compound	symmetry	case	method	remark	result	experiment
monoclinic Mg2Y2Cu2As3P	Cm	-	PBEsol	-	shear modulus (Hill average) 44.53 GPa; Young's modulus (Hill average) 112.4 GPa; highest zone-centre vibration of the computed cell 342.7 cm⁻¹; energy of mixing from MgYCuP2 and MgYCuAs2 in the P3m1 structure 9.382 meV/atom; Poisson's ratio (Hill average) 0.262; longitudinal speed of sound in a polycrystal 5.172 km/s	-
monoclinic Al3GaTiO8	Cm	-	HSE06	-	energy of formation -2.92 eV per atom	-
pyrophanite (MnTiO3)	R-3	-	MACE-MPA-0 (machine-learned potential)	without LO-TO splitting	top optical phonon 643 cm⁻¹	highest zone-centre phonon = 684 cm⁻¹ (ilmenite, ceramic, 300 K, Raman spectroscopy)
tetragonal Nb2Pd	I4/mcm	-	HSE06	-	volume 17.2 Å³ per atom	-
defect chalcopyrite ZnAl2Se4	-	-	GW (G₀W₀@PBEsol)	-	theoretical band gap 3.50 eV	band gap = 3.5 eV (single crystal, 298 K)
monoclinic Sc6In3PN2	C2/m	-	LDA	-	density of states within about 0.4 eV of the Fermi level 0.488 states/eV per atom	-
tetragonal Ta2Se	P4/nmm	+2.4% uniaxial strain parallel to [100]	HSE06+D3(BJ)	-	lowest optical phonon at the zone centre (negative if imaginary) 59.66 cm⁻¹	-
orthorhombic MgZr2In	Cmmm	-	vdW-DF3-opt1	-	theoretical band gap 0.00 eV	-
tetragonal Rb2HfBr6	I4/m	-	LDA	doubtful	mean electron mass 0.98 electron masses	-
orthorhombic Sc3GeTe2	Immm	-	r2SCAN	-	lowest optical phonon at the zone centre (negative if imaginary) 77.41 cm⁻¹	-
rhombohedral BaCdSe2O6	R-3	-	PBEsol	-	lowest optical phonon at the zone centre (negative if imaginary) 70.38 cm⁻¹; mean electronic relative permittivity 3.634; long-wavelength refractive index (mean over directions) 1.906; birefringence (extraordinary less ordinary index) -0.205	-
La2GaAl	R3m	-	optB86b-vdW+U	-	density of states within about 0.2 eV of the Fermi level 0.702 states/eV per atom; mean Fermi velocity 3.481 10⁵ m/s	-
tetragonal Cd4SnS5	I4/mmm	P = 1 GPa	SCAN	-	density of states within about 0.2 eV of the Fermi level 0.085 states/eV per atom	-
orthorhombic Cu2CdSnSe2S2	Fmm2	-	r²SCAN+D3(BJ)+SOC	doubtful: the gap is so narrow that the bands may be inverted	mean electron mass 0.07 electron masses	-
tetragonal KBaSF	P4/nmm	-	PBEsol	-	static permittivity 15.0	-
TiNiSi4	R-3m	-	PBEsol	-	energy of formation -0.43 eV per atom	-
orthorhombic BaCaGa4O8	Imm2	-	PBEsol	-	lowest optical phonon at the zone centre (negative if imaginary) 80.15 cm⁻¹; mean electronic relative permittivity 3.624; long-wavelength refractive index (mean over directions) 1.904	-
tetragonal ErFe2Si2	I4/mmm	biaxially strained by -1% in the (001) plane	PBEsol	doubtful	density of states within about 0.2 eV of the Fermi level 2.109 states/eV per atom; energy relative to the unstrained cell -18.18 meV/atom	-
tetragonal Li2InGaTe4	I-4	P = 8 GPa	HSE06	-	theoretical smallest direct gap 2.791 eV	-
monoclinic AgCuO2	C2/m	-	PBEsol	-	density 7.108 g/cm³; mean distance to the nearest neighbour 1.921 Å; lattice constant a 6.235 Å; lattice constant b 2.791 Å; lattice constant c 5.809 Å; β of the conventional cell 109.9 °	a = 6.076, b = 2.809, c = 5.873 Å (neutron powder diffraction, on the paper's own axes)
VRh2Ga	Fm-3m	-	LDA	-	density of states within about 0.2 eV of the Fermi level 1.384 states/eV per atom; mean Fermi velocity 1.798 10⁵ m/s; spin polarisation near the Fermi level 52.67 %; largest spin moment on one atom 0.943 μB	-
tetragonal Cu2InBSe4	I-4	-	PET-MAD-S 1.6 (machine-learned potential)	-	bulk modulus 70 GPa	-
trigonal SnGe5	P3m1	P = 1.5 GPa	SevenNet-l3i5 (machine-learned potential)	without LO-TO splitting	top optical phonon 236 cm⁻¹	-
LiAuTe	P63mc	-	PBEsol+D3(BJ)	-	theoretical band gap 0.00 eV	-
tetragonal Co5Al4Ge	P4/mmm	-	LDA	-	density of states within about 0.2 eV of the Fermi level 0.664 states/eV per atom; spin polarisation near the Fermi level 11.58 %; largest spin moment on one atom 0.391 μB	-
trigonal NbTa2W3	P-3m1	-	PET-OMat-S (machine-learned potential)	without LO-TO splitting	top optical phonon 226 cm⁻¹	-
Hf2Si	I4/mcm	-	r2SCAN	doubtful	density of states within about 0.4 eV of the Fermi level 0.361 states/eV per atom	-
orthorhombic Sn3PbSi2	Imm2	+3.6% biaxial strain parallel to (100), zero out-of-plane strain	HSE06	-	theoretical band gap 0.00 eV	-
tetragonal Pd4Ni	I4/mmm	+2% [110] uniaxial strain, lateral dimensions fixed	LDA	-	density of states within about 0.2 eV of the Fermi level 1.836 states/eV per atom; spin polarisation near the Fermi level -34.77 %; largest spin moment on one atom 0.822 μB	-
InCdF3	Pm-3m	-	LDA	-	volume 16.1 Å³ per atom	-
ferruccite (NaBF4)	Cmcm	at 3 GPa	PET-OMat-S (machine-learned potential)	-	volume 11.4 Å³ per atom	NaBF4 (Cmcm) at ambient pressure: volume = 12.11 Å³/atom (diffraction)
Rb3NbSeTe3	R3m	-	GLLB-SC	-	theoretical smallest direct gap 2.246 eV	-